When Mg10C9N18BrCl in #156 is calculated with r2SCAN+rVV10, the E_exfol is 16.2 meV/Å². When Ba3Ti3O12B2 in #189 is calculated with r2SCANh, the mean atomic volume is 13 Å³ per atom. As measured, Ba3Ti3O12B2 (P-62m) has a volume of 13.03 Å³/atom (diffraction). When thallium(III) arsenate in #63 is calculated with r2SCAN+rVV10, the B0 is 59 GPa. When Rb15GaBF4Br15 in #160 is calculated with hybrid DFT (HSE06), the calculated band gap is 4.8 eV.